Simulation summary

Tl2PoSe4 (C2/m)
functional: r²SCAN+rVV10
shear modulus: 11 GPa
Young's modulus: 29 GPa

Eu6N3Br2F (P-3m1)
functional: r²SCAN+rVV10
density: 7.74 g/cm³
energy above competing phases: 2 meV/atom
cohesive energy: 4.59 eV/atom
states at Fermi level: 0.62 per eV per atom

rhombohedral arsenic triiodide (#148)
functional: DFT-HSE06
computed band gap: 2.87 eV
observed: band gap = 2.54 eV (single crystal, linear extrapolation to 0 K)

FeRuAl2 (#139)
functional: DFT-r2SCAN
bulk modulus: 181 GPa

SrTe2 (#140)
functional: r²SCAN+rVV10
net magnetic moment: 0.00 μB per atom

La2Ir9Pb2B4 (P6/mmm)
functional: DFT-r2SCAN
volume: 17.0 Å³ per atom

tungsten monoboride (#198)
functional: DFT-PBE
formation energy: 0.15 eV per atom
observed: WB (tetragonal, I41/amd): formation enthalpy = -66.1 kJ/mol, or -0.343 eV/atom (298 K)

Sr8Fe2P2S7 (#12)
functional: r²SCAN+rVV10
net magnetic moment: 0.00 μB per atom

Na2Cu4OSe2 (I4/mmm)
functional: r²SCAN+rVV10
computed band gap: 0.00 eV

RbNi2S2 (I4/mmm), double counting: fixed, kelvin: 600
functional: PBEsol+DMFT at 600 K with a fixed double counting, paramagnetic
paramagnet's gap by DMFT: 0.0 eV
mass enhancement by DMFT: 1.8
electronic heat capacity coefficient γ by DMFT, per formula unit: 30.4 mJ/(mol K²)
paramagnet's largest lasting local moment along one axis by DMFT: 0.4 μB
largest instantaneous local moment along one axis by DMFT: 1.09 μB

Ce2Ni5Zn2 (#166)
functional: DFT-PBE
volume: 15.3 Å³ per atom
observed: volume = 14.42 Å³/atom (293 K, diffraction)

BaCoIO6 (#149)
functional: DFT-PBE
volume: 14.8 Å³ per atom

RbBiP2O7 (Cm)
functional: DFT-r2SCAN
density: 4.34 g/cm³
energy above competing phases: 34 meV/atom
cohesive energy: 4.92 eV/atom

NaCrSe2 (R-3m)
functional: DFT-HSE06
computed band gap: 1.42 eV

gamma-MoC (P-6m2), compare: mixture
functional: PBEsol against the same mixture
energy in PBEsol above the mixture of its competing phases: -68 meV per atom

Na5NpO6 (#12)
functional: DFT-r2SCAN
density: 4.83 g/cm³
energy above competing phases: -40 meV/atom
cohesive energy: 4.50 eV/atom